First-principles data

Calculations on WMo2ReS8 (space group P3m1) with PBE+D3(BJ) yield a magnetization M of 0.03 μB per atom. With GGA-PBE, we obtain for ZrSn₃S₈ (space group R-3m, #166) (-0.75% biaxial strain in the (0001) plane) a unit-cell parameter a of 7.414 angstrom, a c lattice constant of 18.31 angstrom, a calculated density of 4.023 g/cm³, an avg. NN distance rNN of 2.595 angstrom, a minimum distance from S to its nearest neighbors of 2.588 angstrom and a longest S–X distance (X = first-shell neighbor) of 2.602 angstrom. With GGA-PBEsol, we obtain for GaAl₅As₆ (space group Pmm2, #25) (-1% uniaxial strain along [010]) a theoretical bandgap energy of 1.26 eV. In the lab, SnO (P4/nmm) at ambient pressure shows a band gap of 0.7 eV (indirect, approximate). With LDA, we obtain for SnO (space group Pmn21) (at 2 GPa) a theoretical bandgap energy of 1.20 eV. When unstrained PbSnO3 (Fd-3m) is measured, the band gap is 2.8 eV (powder, UV-vis diffuse reflectance). With HSEsol, we obtain for lead metastannate (PbSnO₃) (space group P4mm, #99) (on the lattice of PbTiO3) a theoretical direct gap Eg,dir of 3.860 eV. Calculations on W₃MoSe₈ (space group Imm2, #44) (-4.5% biaxial strain in the (010) plane, other dimensions held) with GFN1-xTB (tight binding) (remark: doubtful) yield a hole conductivity effective mass (directional harmonic mean) of 0.739 m_e. As measured, unstrained TiCoGe (Fe2P type, hexagonal, P-62m) has a = 6.222, c = 3.727 Å (X-ray diffraction). With GGA-PBE, we obtain for TiCoGe (space group P-62m) (-1.5% biaxial strain in the (0001) plane) a unit-cell parameter a of 6.084 angstrom, a c lattice constant of 3.814 angstrom, a calculated density of 7.312 g/cm³, an avg. NN distance rNN of 2.452 angstrom, a minimum distance from Ge to its nearest neighbors of 2.361 angstrom and a longest Ge–X distance (X = first-shell neighbor) of 2.659 angstrom. Calculations on ZrHfS4 (space group P-4m2) with r²SCAN (remark: doubtful: it includes the strain energy of another functional's geometry) yield a ΔHf of -1.55 eV per atom. In experiments on Pd (Fm-3m), the C44 is 71.73 GPa (cubic, single crystal, 300 K), the Poisson's ratio is 0.394 (fcc, 298 K, annealed), the longitudinal speed of sound is 4.599 km/s (298 K, quasi-isotropic), the transverse speed of sound is 1932 m/s (polycrystal, 293 K) and the Debye temperature is 270 K (resistivity, Bloch-Grüneisen fit, high-temperature value (theta/3 to theta)). With r²SCAN, we obtain for palladium (Pd) (space group Fm-3m, #225) a C44 of 64.15 GPa, a ν_VRH of 0.394, a polycrystalline longitudinal elastic wave velocity vl of 4.552 km s⁻¹, a shear sound speed (polycrystalline) of 1.901 km s⁻¹ and a Debye temperature from elastic wave velocities of 259.9 K. With MACE-MPA-0 (machine-learned potential), we obtain for FeCoSn₂ (space group P6/mmm, #191) (+1.2% biaxial strain in the (0001) plane) a strain energy of 4.265 meV per atom and a mean in-plane stress (negative in compression) of 3.164 GPa. With LDA, we obtain for La2O2Se (space group P-3m1) (-2% uniaxial strain along [0001]) a theoretical bandgap energy of 2.37 eV. Calculations on Mo6CoIr (space group Pm-3) (+1.5% biaxial strain in the (111) plane, other dimensions held) with PW91 yield a magnetization M of 0.23 μB per atom. With GGA-PBE, we obtain for Sc₅AlIn₂N₈ (space group P2, #3) (-0.75% biaxial strain in the (001) plane) a me* of 0.45 m_e. With r²SCAN, we obtain for TiNbC₂ (space group P4/mmm, #123) (+4.5% biaxial strain in the (001) plane) a theoretical bandgap energy of 0.00 eV. With PET-OMAD-S (machine-learned potential), we obtain for Li₄AgCl₅ (space group R-3m, #166) (+1% uniaxial strain along [11-20]) a V/N of 17.2 A^3/atom. With r²SCAN, we obtain for IrRh₂Sn (space group I4/mmm, #139) (+1.2% uniaxial strain along [001]) a density of electronic states g(E) within roughly 0.2 eV on either side of the Fermi level of 1.131 states/eV per atom, a Fermi-surface average of vF of 2.327 10⁵ m/s, a strain energy of 1.504 meV per atom and a uniaxial stress (+ tensile, − compressive) of 2.796 GPa. As measured, LaLuO3 (perovskite, Pnma) at ambient pressure has a static permittivity of 22 (single crystal). Calculations on lanthanum lutetium oxide (LaLuO₃) (space group P3m1, #156) (at 16 GPa) with GGA-PBE yield a total (electronic + ionic) dielectric constant of 17.2. With GGA-PBEsol, we obtain for tetragonal dimolybdenum nitride (-1% biaxial strain in the (001) plane) a density of electronic states g(E) within roughly 0.2 eV on either side of the Fermi level of 0.676 states/eV per atom, a strain energy of 4.245 meV per atom and a mean in-plane stress (negative in compression) of -6.004 GPa. With r2SCAN+rVV10, we obtain for CuPdNiIn (space group F-43m, #216) a density of electronic states g(E) within roughly 0.2 eV on either side of the Fermi level of 0.521 states/eV per atom and a Fermi-surface average of vF of 6.153 10⁵ m/s. With GGA-PBE, we obtain for β-pyrochlore CsOs₂O₆ (+1.5% biaxial strain in the (001) plane) a V/N of 15.2 A^3/atom. Calculations on PbBaZr₂O₆ (space group P4/mmm, #123) with GGA-PBEsol yield a V/N of 14.4 A^3/atom. With PBE+D3(BJ), we obtain for Nb₂WMoS₈ (space group Pmm2, #25) (remark: without LO-TO splitting) an ω_max(Γ) of 420 cm⁻¹. Calculations on K₅CuSe₃ (space group P-62m, #189) with GGA-PBEsol yield a calculated density of 2.646 g/cm³, an avg. NN distance rNN of 2.859 angstrom, a unit-cell parameter a of 8.631 angstrom, a c lattice constant of 4.825 angstrom and a mean distance between the copper site and the 3 closest atoms of 2.395 angstrom. Measurements on unstrained MgSnN2 (alloy, Fm-3m) find a band gap of 2.3 eV. With revPBE, we obtain for MgSnN2 (space group P3m1) (on the lattice of MgGeN2) a theoretical direct gap Eg,dir of 0.219 eV. With SevenNet-0 (machine-learned potential), we obtain for Bi2MnFeO6 (space group P4/mmm) (at 4 GPa) a V/N of 11.9 A^3/atom. With GGA-PBE, we obtain for Al₄B₄N₅As₃ (space group P3m1, #156) a calculated density of 3.945 g/cm³, an avg. NN distance rNN of 1.814 angstrom, a unit-cell parameter a of 2.881 angstrom, a c lattice constant of 26.11 angstrom and a mean distance between the nitrogen site and the 4 closest atoms of 1.770 angstrom. With GGA-PBEsol, we obtain for WTiO₄ (space group Cmmm, #65) a unit-cell parameter a of 6.622 angstrom, a length of lattice vector b of 6.851 angstrom, a c lattice constant of 2.835 angstrom, a calculated density of 7.637 g/cm³, an avg. NN distance rNN of 1.968 angstrom and a minimum distance from O to its nearest neighbors of 1.952 angstrom. Calculations on GeSi₂O₆ (space group C2, #5) with GGA-PBE (remark: doubtful) yield a hole conductivity effective mass (directional harmonic mean) of 3.261 m_e. With SevenNet-0 (machine-learned potential), we obtain for ZnHgSeTe (space group Pmm2) (+0.5% biaxial strain in the (100) plane) a V/N of 30.2 A^3/atom. Calculations on Be₁₂Pt (space group I4/mmm, #139) (+1.5% uniaxial strain along [001]) with r²SCAN yield a density of electronic states g(E) within roughly 0.4 eV on either side of the Fermi level of 0.142 states/eV per atom, a strain energy of 1.913 meV per atom and a uniaxial stress (+ tensile, − compressive) of 4.642 GPa. Experiment gives Cs2SnCl6 (Fm-3m) a band gap of 3.9 eV (vacancy-ordered double perovskite). With HSEsol, we obtain for vacancy-ordered double perovskite Cs2SnCl6 (space group Fm-3m) a theoretical direct gap Eg,dir of 3.992 eV. With revPBE+D3(BJ), we obtain for Sb₂SSeTe (space group R3m, #160) (+0.75% biaxial strain in the (0001) plane) a hole conductivity effective mass (directional harmonic mean) of 0.195 m_e.